When Ti₃TaSi₄ (#47) (-3.6% uniaxial deformation along [001]) is calculated with SCAN, the average DOS within approximately ±0.2 eV of the Fermi level is 0.548 states/eV per atom.
In the lab, S (Fddd) at ambient pressure shows a volume of 25.76 Å³/atom (298 K, diffraction). We ran DFT-PBEsol on sulphur (S) (#12) (external pressure of 4.5 GPa) and found that its mean atomic volume is 15.9 Å3/atom.
We ran DFT-PBE on Cd2As3I (C2/c) (+3% biaxial strain in the (001) plane) and found that its direction-averaged hole mass mh (harmonic mean) is 0.444 m₀.
We ran DFT (LDA) on Be₅S₄Se (#119) and found that its mean atomic volume is 14.2 Å3/atom.
When Hf3Zr2TiN6 (Cm) (+1% uniaxial strain along [100]) is calculated with RPBE, the average DOS within approximately ±0.4 eV of the Fermi level is 0.347 states/eV per atom.
We ran MS2 on tetragonal TaRu and found that its average DOS within approximately ±0.2 eV of the Fermi level is 0.989 states/eV per atom and its average Fermi velocity is 4.928 10⁵ m/s.
We ran PET-OMat-S (machine-learned potential) on NiCuZn₂ (#47) (+2.4% biaxial strain parallel to (010)) and found that its strain energy is 2.859 meV per atom and its mean in-plane stress (negative in compression) is 1.304 GPa.
We ran PET-OMAD-S (machine-learned potential) on wurtzite SiGe (P63mc) (+1.2% uniaxial strain along [11-20]) and found that its lowest optical phonon frequency at Γ (imaginary shown as negative) is 68.36 cm⁻¹.